DFT results

Within DFT-PBEsol, ordered CsKCdTe₁.₅Se₀.₅ (space group C2, monoclinic) (remark: without LO-TO splitting) is found to have a maximum zone-center phonon frequency (no LO-TO splitting) of 228 cm⁻¹.
Within DFT-PBEsol, wurtzite beryllium sulfide (pressure: 3 GPa) (remark: without LO-TO splitting) is found to have a maximum zone-center phonon frequency (no LO-TO splitting) of 630 cm⁻¹.
Within DFT-PBEsol, Ni₅In (space group C2/m, monoclinic) (remark: without LO-TO splitting) is found to have a maximum zone-center phonon frequency (no LO-TO splitting) of 291 cm⁻¹.
tin telluride (space group R3̄m, rhombohedral) (-0.75% (0001) biaxial strain) was studied in optPBE-vdW (remark: without LO-TO splitting), where its maximum zone-center phonon frequency (no LO-TO splitting) equals 163 cm⁻¹.
LuAuO₂ (space group R3̄m, rhombohedral) was studied in MACE-MPA-0 (machine-learned potential) (remark: without LO-TO splitting), where its maximum zone-center phonon frequency (no LO-TO splitting) equals 603 cm⁻¹.
Within DFT-PBEsol, MgTaCo₂ (space group P4/mmm, tetragonal) (remark: without LO-TO splitting) is found to have a maximum zone-center phonon frequency (no LO-TO splitting) of 312 cm⁻¹.
AgIn₂AsS₂ (space group I4̄m2, tetragonal) (pressure: 1 GPa) was studied in DFT (r2SCAN) (remark: without LO-TO splitting), where its maximum zone-center phonon frequency (no LO-TO splitting) equals 301 cm⁻¹.
L12 TiPt₃ (space group Pm3̄m, cubic) (uniaxially strained by +2% along [111], zero transverse strain) was studied in hybrid DFT (HSE06) (remark: without LO-TO splitting), where its maximum zone-center phonon frequency (no LO-TO splitting) equals 175 cm⁻¹.
SrCaAl (space group P4/nmm, tetragonal) (at the lattice parameters of SrCaZn) was studied in HSEsol (remark: without LO-TO splitting), where its maximum zone-center phonon frequency (no LO-TO splitting) equals 215 cm⁻¹.
Cr₂Mn (space group Cmcm, orthorhombic) (under biaxial strain of +1.6% in the (010) plane, other dimensions fixed) was studied in DFT-PBEsol (remark: without LO-TO splitting), where its maximum zone-center phonon frequency (no LO-TO splitting) equals 316 cm⁻¹.
GeSn4C (space group Cm) was studied in hybrid DFT (HSE06) (remark: without LO-TO splitting), where its maximum zone-center phonon frequency (no LO-TO splitting) equals 615 cm⁻¹.
Within hybrid DFT (HSE06), MgCdSnS₃ (space group P3m1, trigonal) (+0.5% (112̄0) biaxial strain) (remark: without LO-TO splitting) is found to have a maximum zone-center phonon frequency (no LO-TO splitting) of 299 cm⁻¹.
Within DFT (r2SCAN), Mg2CuGaS4 (space group I-42m) (remark: without LO-TO splitting) is found to have a maximum zone-center phonon frequency (no LO-TO splitting) of 377 cm⁻¹.
M-type yttrium tantalate (uniaxial [100] strain of +1%) was studied in hybrid DFT (HSE06) (remark: without LO-TO splitting), where its maximum zone-center phonon frequency (no LO-TO splitting) equals 827 cm⁻¹. As measured, unstrained YTaO4 (C2/c) has a highest zone-centre phonon of 825 cm⁻¹ (powder, Raman at room temperature).
ordered AuPTe₀.₅Se₁.₅ (space group P1, triclinic) was studied in rVV10 (remark: without LO-TO splitting), where its maximum zone-center phonon frequency (no LO-TO splitting) equals 422 cm⁻¹.
Zn2Cd3SSe4 (space group Imm2) (+1.5% biaxial strain in the (001) plane, other dimensions held) was studied in DFT (r2SCAN) (remark: without LO-TO splitting), where its maximum zone-center phonon frequency (no LO-TO splitting) equals 272 cm⁻¹.
SrRhGa (space group P4/nmm) (+1.5% biaxial strain in the (001) plane) was studied in hybrid DFT (HSE06) (remark: without LO-TO splitting), where its maximum zone-center phonon frequency (no LO-TO splitting) equals 219 cm⁻¹.
MgPb₃Sn₂Se₆ (space group P3m1, trigonal) was studied in DFT-PBEsol (remark: without LO-TO splitting), where its maximum zone-center phonon frequency (no LO-TO splitting) equals 229 cm⁻¹.
Ta₅Ru (space group C2/m, monoclinic) (uniaxially strained by +3% along [010], zero transverse strain) was studied in DFT-PBEsol (remark: without LO-TO splitting), where its maximum zone-center phonon frequency (no LO-TO splitting) equals 196 cm⁻¹.
Within DFT (r2SCAN), BeHg₃S₂Te₂ (space group R3m, rhombohedral) (at the lattice parameters of BeCd₃S₂Te₂) (remark: without LO-TO splitting) is found to have a maximum zone-center phonon frequency (no LO-TO splitting) of 588 cm⁻¹.
FeNi2Te4 (space group C2/m) (at 7.5 GPa) was studied in DFT-PBEsol (remark: without LO-TO splitting), where its maximum zone-center phonon frequency (no LO-TO splitting) equals 246 cm⁻¹.
Within DFT (r2SCAN), trirutile-type MgBi₂O₆ (uniaxial [001] strain of +3%) (remark: without LO-TO splitting) is found to have a maximum zone-center phonon frequency (no LO-TO splitting) of 661 cm⁻¹.
Within DFT-PBEsol, Ba₄Ge₃O₁₀ (space group I4/mmm, tetragonal) (uniaxial [110] strain of +1.5%) (remark: without LO-TO splitting) is found to have a maximum zone-center phonon frequency (no LO-TO splitting) of 604 cm⁻¹.
Y3SeS2 (space group P-3m1) was studied in DFT-PBEsol (remark: without LO-TO splitting), where its maximum zone-center phonon frequency (no LO-TO splitting) equals 301 cm⁻¹.
rock salt magnesium selenide (space group Fm3̄m, cubic) (uniaxially strained by -3% along [111], zero transverse strain) was studied in DFT (r2SCAN) (remark: without LO-TO splitting), where its maximum zone-center phonon frequency (no LO-TO splitting) equals 202 cm⁻¹.
Within DFT-PBEsol, ordered Sn₀.₂₅Si₀.₇₅ (space group P2/m, monoclinic) (remark: without LO-TO splitting) is found to have a maximum zone-center phonon frequency (no LO-TO splitting) of 466 cm⁻¹.
ordered In₀.₆Ga₀.₄As₀.₂Sb₀.₈ (space group R3m, rhombohedral) (uniaxial [0001] strain of -0.75%) was studied in DFT-PBEsol (remark: without LO-TO splitting), where its maximum zone-center phonon frequency (no LO-TO splitting) equals 237 cm⁻¹.
Within DFT (LDA), B2 PdAl (+2.4% (001) biaxial strain) (remark: doubtful: the k-mesh, or the interpolation on it, may be too coarse; without LO-TO splitting) is found to have a maximum zone-center phonon frequency (no LO-TO splitting) of 234 cm⁻¹.
Cd5Hg2S6Se (space group Imm2) (-2% uniaxial strain along [100]) was studied in PET-OMat-S (machine-learned potential) (remark: without LO-TO splitting), where its maximum zone-center phonon frequency (no LO-TO splitting) equals 275 cm⁻¹.
LaIn2AuO6 (space group P-1) was studied in hybrid DFT (HSE06) (remark: without LO-TO splitting), where its maximum zone-center phonon frequency (no LO-TO splitting) equals 639 cm⁻¹.
α-ThSi2-type LaSi2 (space group I41/amd) was studied in rev-vdW-DF2 (remark: without LO-TO splitting), where its maximum zone-center phonon frequency (no LO-TO splitting) equals 400 cm⁻¹.
Within hybrid DFT (HSE06), Cd2HgS2Se (space group P1) (remark: without LO-TO splitting) is found to have a maximum zone-center phonon frequency (no LO-TO splitting) of 338 cm⁻¹.